{"formula": "tetragonal Mn4ErC4", "sg": "P4_2/nmc, No. 137", "xc": "GGA-PBE", "lattice parameter along the a axis [Å]": 4.871, "c-axis lattice parameter [Å]": 6.986}
{"formula": "tetragonal BaTiO3", "sg": "P4mm", "case": "+1% uniaxial strain along [001]", "observed": "BaTiO3 (P4mm): electron mass 6.5 m_e (n-type)", "xc": "GGA-PBE", "remark": "doubtful", "CBM effective mass [mₑ]": 0.66}
{"formula": "RuNiSi2", "sg": "P4/mmm", "xc": "GGA-PBE", "V/N [Å^3/atom]": 12.0}
{"formula": "orthorhombic tantalum(V) oxide (Ta2O5)", "sg": "Cmmm, No. 65", "case": "(010) biaxial strain, ε∥ = -1.5%, ε⊥ = 0", "xc": "GGA-PBEsol", "harmonic mean of the directional hole effective masses [mₑ]": 1.984, "energy difference ΔE with respect to the unstrained lattice [meV per atom]": 12.21, "⟨σ∥⟩ (tension positive) [GPa]": -9.786}
{"formula": "Fe2Ga3Al3", "sg": "P2/m", "xc": "DFT-LDA", "calculated bandgap [eV]": 0.28}
{"formula": "tetragonal SnInTe2", "sg": "P4/mmm, No. 123", "case": "under biaxial strain of +1% in the (001) plane", "xc": "r2SCAN meta-GGA", "V/N [Å^3/atom]": 31.8}
{"formula": "cubic strontium titanium oxide", "sg": "Pm-3m, No. 221", "observed": "highest zone-centre phonon 546 cm⁻¹ (cubic perovskite, earlier experimental reports)", "xc": "PET-MAD-S 1.6 (machine-learned potential)", "remark": "without LO-TO splitting", "highest-frequency Γ mode without LO–TO splitting [cm-1]": 522}
{"formula": "cubic Hf2SiN4", "sg": "Fd-3m, No. 227", "case": "(111) biaxial strain, ε∥ = +3%, ε⊥ = 0", "xc": "r2SCAN meta-GGA", "mean nearest-neighbour distance [Å]": 1.968, "shortest Hf–X distance (X in the first shell) [Å]": 2.215, "d_max from Hf to its first coordination shell [Å]": 2.218}
{"formula": "Bi4Sb2Te9", "sg": "C2/m", "case": "+4.5% biaxial strain in the (001) plane", "xc": "PBE+D3(BJ)", "lattice parameter along the a axis [Å]": 23.62, "unit cell dimension b [Å]": 4.541, "c-axis lattice parameter [Å]": 10.91, "density [g cm⁻³]": 7.210, "mean nearest-neighbour distance [Å]": 3.104, "shortest Bi–X distance (X in the first shell) [Å]": 3.098}
{"formula": "MnFePd3Ni3", "sg": "Pmmm", "xc": "DFT-LDA", "N(E) within ~0.2 eV of EF [states/eV per atom]": 0.756, "spin polarisation of the electronic states near the Fermi level [%]": -35.74, "maximum site-projected spin moment [Bohr magnetons]": 3.592}
{"formula": "LaScAl2O6", "sg": "P4/mmm", "xc": "MACE-MPA-0+D3(BJ) (machine-learned potential)", "bulk elastic modulus [GPa]": 207}
{"formula": "Ti3N2P2", "sg": "P21/m", "xc": "DFT-LDA", "enthalpy of formation [eV per atom]": -1.18}
{"formula": "orthorhombic Sn2NiCu5", "sg": "Amm2, No. 38", "case": "under 2.5 GPa", "xc": "DFT-LDA", "calculated bandgap [eV]": 0.00}
{"formula": "zinc-blende SiGe", "sg": "F-43m", "xc": "AM05", "remark": "doubtful: it includes the strain energy of another functional's geometry", "relative energy E_rel (reference: Pmma structure) [meV per atom]": 4.62}
{"formula": "β-quartz silicon(IV) oxide", "case": "under biaxial strain of +0.8% in the (11-20) plane", "observed": "unstrained SiO2 (P6222): volume 13.23 Å³/atom (diffraction)", "xc": "non-SCC DFTB (tight binding)", "V/N [Å^3/atom]": 13.1}
{"formula": "orthorhombic Ti2HfPb3O9", "sg": "Pmm2, No. 25", "xc": "GGA-PBEsol", "bulk elastic modulus [GPa]": 109}
{"formula": "ZrTiN2", "sg": "P4/mmm", "xc": "GGA-PBE", "lowest q = 0 optical phonon frequency ν_opt (minus sign if imaginary) [cm-1]": 216.5}
{"formula": "FeB-type TiSi", "sg": "Pnma", "xc": "GGA-PBEsol", "V/N [Å^3/atom]": 14.5}
{"formula": "orthorhombic ordered Mg0.4Zn0.6O", "sg": "Imm2, No. 44", "xc": "MACE-MPA-0+D3(BJ) (machine-learned potential)", "V/N [Å^3/atom]": 12.0}
{"formula": "GeIn2Te4", "case": "2D form, biaxial strain ε∥ = -0.75%", "xc": "WC", "N(E) within ~0.2 eV of EF [states/eV per atom]": 0.228}
{"formula": "Cr4S3OBr4", "case": "sheet, +2% biaxial strain in its plane", "xc": "DFT-LDA", "maximum site-projected spin moment [Bohr magnetons]": 3.224, "energy difference ΔE with respect to the unstrained lattice [meV per atom]": 7.916, "average in-plane stress σ2D (+ tensile, − compressive) [N/m]": 2.427}
{"formula": "cubic HgNi3C", "sg": "Pm-3m, No. 221", "xc": "optB88-vdW", "remark": "doubtful: it includes the strain energy of another functional's geometry", "enthalpy of formation [eV per atom]": 0.01}
{"formula": "hexagonal GaAlBaO3H2", "sg": "P-62c, No. 190", "xc": "PBE0@PBE", "calculated bandgap [eV]": 4.85}
{"formula": "monoclinic ordered Ga0.4Al0.6Sb", "sg": "Cm, No. 8", "case": "under biaxial strain of -3% in the (001) plane", "xc": "GGA-PBE", "CBM effective mass [mₑ]": 0.15}